Computed values

At the r²SCAN+D4 level, Na4CsI5 (space group Immm) shows an atomic volume of 38.8 Å3/atom. At the SevenNet-l3i5 (machine-learned potential) level, BaSrPdAg (space group Amm2) shows an atomic volume of 32.1 Å3/atom. At the GGA-PBEsol level, ordered Al0.5In0.5P0.25As0.75 (space group No. 12) shows an atomic volume of 19.7 Å3/atom. According to rSCAN, TiOs2Sn (space group Fm-3m) has an atomic volume of 15.6 Å3/atom. According to MS2, BaInGa3 intermetallic (space group No. 119) has an atomic volume of 23.8 Å3/atom. According to r²SCAN+rVV10, lanthanum tantalate (LaTaO4) (space group No. 15) has an atomic volume of 13.7 Å3/atom. In experiments on LaTaO4 (Cmc21), the volume is 13.61 Å³/atom (diffraction). According to GGA-PBEsol, Zr2NbSi2 (space group P4/mbm) has an atomic volume of 17.3 Å3/atom. According to SevenNet-0 (machine-learned potential), Ba3ZnN2O (space group P4/mmm) has an atomic volume of 22.8 Å3/atom. At the GGA-PBEsol level, SrZnPd4 intermetallic (space group No. 65) shows an atomic volume of 17.8 Å3/atom. At the PET-OMat-S (machine-learned potential) level, the sodium lanthanum gold arsenide NaLaAuAs (space group No. 216) shows an atomic volume of 24.5 Å3/atom. At the r²SCAN level, FeAl (space group Pm-3m) shows an atomic volume of 11.6 Å3/atom. In experiments on it, the volume is 12.32 Å³/atom (diffraction). At the r²SCAN level, Ga2SeTe2 (space group No. 44) (at 4 GPa) shows an atomic volume of 27.1 Å3/atom. At the LDA level, the cesium yttrium mercury fluoride CsYHgF6 (space group No. 149) (+1% uniaxial strain along [0001]) shows an atomic volume of 20.5 Å3/atom. According to GGA-PBEsol, AuRb4ICl2 (space group No. 10) has an atomic volume of 39.6 Å3/atom. According to GGA-PBEsol, AgIn (space group P-1) has an atomic volume of 20.5 Å3/atom. According to LDA, CdPb4STe4 (space group No. 166) (+1% uniaxial strain along [1-100]) has an atomic volume of 29.4 Å3/atom. At the SCAN level, Ti2SiC (space group P4/mmm) shows an atomic volume of 13.3 Å3/atom. At the vdW-DF2 level, K2Rb2OBr2 (space group No. 139) shows an atomic volume of 34.8 Å3/atom. According to MACE-MPA-0 (machine-learned potential), Nb2PtAu intermetallic (space group No. 65) has an atomic volume of 17.0 Å3/atom. At the GGA-PBEsol level, Mg5ZnO6 (space group P-4m2) (at 6 GPa) shows an atomic volume of 13.8 Å3/atom. According to r²SCAN+rVV10, rock salt lead selenide has an atomic volume of 28.9 Å3/atom. In the lab, it shows a volume of 28.71 Å³/atom (diffraction). According to r²SCAN, the hafnium aluminum nitride Hf2AlN (space group No. 71) has an atomic volume of 15.7 Å3/atom. At the GGA-PBEsol level, the aluminum tin oxide AlSnO3 (space group No. 162) shows an atomic volume of 13.8 Å3/atom. At the HSE level, the magnesium hafnium fluoride MgHfF6 (space group No. 225) shows an atomic volume of 15.7 Å3/atom.